First-principles data

DFT (PBE) gives Ba2ScTaO6 (P4/mmm) (+1% biaxial strain in the (110) plane) an elastic strain energy of 2.281 meV/atom and an avg. in-plane stress (+ = tension) of 2.713 GPa.

DFT (PBEsol) gives Sr2H2ClBr (P4mm) (under 16 GPa pressure) a unit-cell parameter a of 3.866 Å, a c of 6.310 Å, a ρ of 5.152 g/cm^3, a ⟨dNN⟩ of 2.486 Å, a minimum distance from H to its nearest neighbors of 2.286 Å and a d_max from H to its first coordination shell of 2.288 Å.

DFT (PBEsol) gives CsRbHfI6 (F-43m) a theoretical smallest valence-to-conduction band gap at the same k-point of 2.001 eV.

In the lab, ZrSe2 (1T, P-3m1) shows a band gap of 1.2 eV. WC predicts that ZrSe2 (zirconium diselenide) (Fm-3m) has a theoretical band-gap energy of 0.00 eV.

hybrid DFT (HSE06) predicts that a two-dimensional structure of ordered WS1.5Se0.5 (uniaxial strain of +1% in the sheet plane, transverse to the shortest primitive vector) has a theoretical band-gap energy of 2.39 eV.

DFT (PBEsol) predicts that Cu3TaAs2I2 (Cmm2) (+0.75% biaxial strain in the (010) plane) has a theoretical smallest valence-to-conduction band gap at the same k-point of 0.827 eV.

rev-vdW-DF2 gives InSb3Se3Te3 (R3m) an average volume per atom of 30.2 A^3/atom.

TPSS gives GeSiO4 (C2221) (remark: doubtful: it includes the strain energy of another functional's geometry) an enthalpy of formation of -2.22 eV/atom.

DFT (PBE) predicts that Ba2SnTiO6 (P4/mmm) (-2% biaxial strain parallel to (001)) has a strain along the (001) plane normal of 1.450 %.

DFT (PBEsol) gives Al3PAsSb (Cm) a B0 of 69 GPa.

Measurements on WC (hexagonal, P-6m2) find a formation enthalpy of -41 kJ/mol. PET-OMat-S (machine-learned potential) predicts that WC (tungsten carbide) (Cmcm) has an enthalpy of formation of 0.35 eV/atom.

DFT (PBE) predicts that TeMoO6 (Amm2) (at 6 GPa) has an average volume per atom of 13.6 A^3/atom.

DFT (PBE) gives a two-dimensional structure of MnBiSbSe4 an ionization potential of 5.05 eV.

r2SCAN+D3(BJ) gives BaHg2SnO5 (P3m1) (on the lattice of PbHg2SnO5) a D(E) averaged from about 0.2 eV below to about 0.2 eV above EF of 0.425 states/eV per atom.

DFT (PBE) gives W2AuAl5 (P4/mmm) (+1.5% biaxial strain parallel to (001)) an elastic strain energy of 7.308 meV/atom and an avg. in-plane stress (+ = tension) of 4.890 GPa.

DFT (PBEsol) gives TiWRu2 (P4/mmm) a ρ of 12.57 g/cm^3, a ⟨dNN⟩ of 2.625 Å, a unit-cell parameter a of 2.949 Å, a c of 6.590 Å and a ⟨d⟩ from the W site to its 14 NNs of 2.871 Å.